Calculated properties

| Crystal | Space group | System | Functional | Remark | Result | observed |
|---|---|---|---|---|---|---|
| LaLiNi | No. 189 | -1.2% uniaxial strain along [0001] | DFT-PBE | - | average lateral strain 0.500 % | - |
| BrCl2La | No. 6 | - | PBE+D3 | - | calculated electronic band gap 3.5 eV | - |
| rocksalt AsLa | No. 225 | at 2 GPa | DFT-PBEsol | doubtful | DOS within ~0.2 eV of EF 0.126 states/eV per atom | - |
| MoNTi | No. 109 | +0.8% biaxial strain in the (001) plane | DFT-PBE | - | relative change in the (001) interplanar spacing -1.122 % | - |
| Co3Ni2Pd5 | No. 156 | at 2.5 GPa | DFT-PBE | - | calculated electronic band gap 0.0 eV | - |
| Ca2O6SnTi | No. 123 | - | DFT-HSE06 | - | calculated electronic band gap 3.4 eV | - |
| GeSnTe2 | - | two-dimensional (2D) nanosheet | DFT (LDA) | - | IP 4.7 eV | - |
| GeHfNbO8Zr | No. 82 | - | DFT-PBEsol | doubtful | DOS within ~0.4 eV of EF 0.310 states/eV per atom | - |
| O10Ta3V | No. 38 | - | HSEsol | - | calculated smallest direct gap 3.368 eV | - |
| K3Sb | P63/mmc | - | DFT (LDA) | without LO-TO splitting | highest Γ-point phonon frequency 140 cm-1 | - |
| BaGa2O6Zr | No. 123 | - | DFT-PBEsol | - | average volume per atom 11 Å³ per atom | - |
| GePt4Si | No. 187 | - | DFT-r2SCAN | - | DOS within ~0.2 eV of EF 0.421 states/eV per atom | - |
| TeZn | - | - | DFT-PBE | - | average volume per atom 30 Å³ per atom | volume 28.22 Å³/atom (diffraction) |
| hexagonal Gd2O3 | P-3m1 | - | DFT-r2SCAN | - | elastic constant C44 79.72 GPa; largest on-site spin moment 6.837 μ_B | - |
| AlBGa2N4 | No. 6 | - | rSCAN | - | calculated smallest direct gap 2.949 eV | - |
| HfFeCoNi | Pmm2 | - | DFT-PBEsol | - | magnetization M 0.9 μB/atom | - |